DFT results

1. CO$_{8}$Ti$_{3}$ in P1: SevenNet-0 (machine-learned potential) (remark: without LO-TO splitting) highest Γ-point phonon frequency 1131 cm-1
2. ordered MgS$_{0.8}$Te$_{0.2}$ in I-4m2, +0.75% equibiaxial strain in (001): HSE06 (remark: without LO-TO splitting) highest Γ-point phonon frequency 385 cm-1
3. K$_{2}$Li$_{2}$P$_{2}$Sr in R-3m: MACE-MPA-0 (machine-learned potential) (remark: without LO-TO splitting) highest Γ-point phonon frequency 336 cm-1
4. HfIr2Si2 in I4/mmm: PBEsol (remark: without LO-TO splitting) highest Γ-point phonon frequency 593 cm-1
5. ordered RbSe$_{0.75}$S$_{0.25}$ in P3m1: PBE0 (remark: without LO-TO splitting) highest Γ-point phonon frequency 375 cm-1
6. Al$_{6}$CuZn$_{2}$ in P-62m: MACE-MPA-0 (machine-learned potential) (remark: without LO-TO splitting) highest Γ-point phonon frequency 274 cm-1
7. Cd4MgSe5 in I-4m2: r2SCAN (remark: without LO-TO splitting) highest Γ-point phonon frequency 299 cm-1
8. AuRhSe$_{2}$ in R-3m: PET-OMat-S (machine-learned potential) (remark: without LO-TO splitting) highest Γ-point phonon frequency 275 cm-1
9. AgF$_{8}$Y$_{2}$ in C2/m: PBEsol (remark: without LO-TO splitting) highest Γ-point phonon frequency 480 cm-1
10. AlSiTe$_{3}$ in P-31m: optPBE-vdW (remark: without LO-TO splitting) highest Γ-point phonon frequency 481 cm-1
11. ZnBeHgTe3 in No. 156: PBEsol (remark: without LO-TO splitting) highest Γ-point phonon frequency 465 cm-1
12. AlIn$_{5}$P$_{6}$ in Pmm2: PBEsol (remark: without LO-TO splitting) highest Γ-point phonon frequency 411 cm-1
13. wolframite-type MgMoO$_{4}$ in P2/c: r2SCAN (remark: without LO-TO splitting) highest Γ-point phonon frequency 903 cm-1
14. Al$_{2}$SSe$_{2}$ in Cm, constrained to the Ga$_{2}$Se$_{2}$S lattice: r2SCAN+D3(BJ) (remark: without LO-TO splitting) highest Γ-point phonon frequency 454 cm-1
15. ordered Mg$_{0.25}$Cd$_{0.25}$Hg$_{0.25}$Zn$_{0.25}$Se in Pm: HSE06 (remark: without LO-TO splitting) highest Γ-point phonon frequency 281 cm-1
16. BIn$_{3}$P$_{4}$ in P-4m2: r2SCAN (remark: without LO-TO splitting) highest Γ-point phonon frequency 597 cm-1
17. Ca$_{2}$SSe$_{2}$Sr in Immm, -3.6% equibiaxial strain in (001): LDA (remark: without LO-TO splitting) highest Γ-point phonon frequency 288 cm-1
18. In2AlGaP2Sb2 in Cm: PBEsol (remark: without LO-TO splitting) highest Γ-point phonon frequency 368 cm-1
19. AlTa$_{4}$W$_{5}$ in P4/mmm, -1% equibiaxial strain in (001): PBEsol (remark: without LO-TO splitting) highest Γ-point phonon frequency 354 cm-1
20. zinc-blende InSb, +3.6% [110] uniaxial strain, lateral dimensions fixed: r2SCAN (remark: without LO-TO splitting) highest Γ-point phonon frequency 169 cm-1 [lab value: unstrained InSb (zinc blende, F-43m): highest zone-centre phonon = 180 cm⁻¹ (Raman spectroscopy)]
21. AlLa$_{3}$O in Pm-3m: PET-MAD-S 1.6 (machine-learned potential) (remark: without LO-TO splitting) highest Γ-point phonon frequency 322 cm-1
22. ordered Hg$_{0.25}$Mg$_{0.75}$Te in Amm2, +1% uniaxial strain parallel to [001]: r2SCAN (remark: without LO-TO splitting) highest Γ-point phonon frequency 280 cm-1
23. Cu$_{4}$SnZr in F-43m: MACE-MPA-0 (machine-learned potential) (remark: without LO-TO splitting) highest Γ-point phonon frequency 265 cm-1
24. CaGe$_{2}$MgPt in I-4m2: PET-OMat-S (machine-learned potential) (remark: without LO-TO splitting) highest Γ-point phonon frequency 285 cm-1
25. HfS$_{4}$Sn in P3m1, +4.5% [1-100] uniaxial strain, lateral dimensions fixed: rVV10 (remark: without LO-TO splitting) highest Γ-point phonon frequency 320 cm-1
26. In3Al3NP5 in P3m1, at 3 GPa: GFN1-xTB (tight binding) (remark: without LO-TO splitting) highest Γ-point phonon frequency 453 cm-1
27. AuSn in P6/mmm, constrained to the CuSn lattice: vdW-DF2 (remark: without LO-TO splitting) highest Γ-point phonon frequency 215 cm-1
28. Cs$_{2}$I$_{4}$Te in I4/mmm: LDA (remark: without LO-TO splitting) highest Γ-point phonon frequency 138 cm-1
29. CNi$_{3}$Ta$_{8}$ in P422: MACE-MPA-0 (machine-learned potential) (remark: without LO-TO splitting) highest Γ-point phonon frequency 297 cm-1
30. Ti2CoGa in F-43m: SevenNet-l3i5 (machine-learned potential) (remark: without LO-TO splitting) highest Γ-point phonon frequency 239 cm-1
31. Ca$_{3}$Cu$_{2}$P$_{4}$Zn$_{2}$ in P-3m1: r2SCAN (remark: without LO-TO splitting) highest Γ-point phonon frequency 322 cm-1
32. Ga5AlP4Sb2 in Pmm2, +1.5% biaxial strain in the (001) plane, other dimensions held: PBEsol (remark: without LO-TO splitting) highest Γ-point phonon frequency 392 cm-1